Simulation summary

At the DFT-r2SCAN level, CaSiSr (Pnma) shows a density ρ of 2.85 g/cm3, an E_hull (compound itself excluded from the hull) of -19 meV per atom and an atomisation energy per atom of 3.40 eV atom⁻¹.
According to rev-vdW-DF2, rhombohedral bismuth(III) telluride (R3̄m) has a formation enthalpy of -0.22 eV atom⁻¹. Experimentally, Bi2Te3 (R-3m) has a formation enthalpy of -77.4 kJ/mol (298 K).
According to DFT-HSE06, Cs₂Te₂Zn (Ibam) has a calculated bandgap of 3.03 eV.
According to a hybrid's calculation of manganese's light (HSE06 ΔSCF on r2SCAN+U's structure, scaled to measurement), Mg4Se3S (R3m) has an E_em(Mn²⁺) of 2.22 eV.
At the DFT-r2SCAN level, GaNd₂Te (Cmcm) (remark: 4f moments left out; the magnetic order is undecided) shows a maximum on-site magnetic moment of 0.08 Bohr magnetons, a magnetization of 0.03 T, a magnitude of the spin polarisation P at the Fermi energy of 1 % and a ferromagnetic stabilization energy relative to the lowest competing magnetic order of 2 meV per magnetic atom.
According to DFT-HSE06, Ag2CdSnSeS3 (Pc) has a formation enthalpy of -0.46 eV atom⁻¹.
According to r2SCAN+rVV10, Mg3TeO6 (R3) has a magnetization M of 0.00 μ_B/atom.
According to DFT-r2SCAN, a (312)-oriented Mo₂Si surface (I4/mcm) has a specific surface energy of 2.56 J m⁻².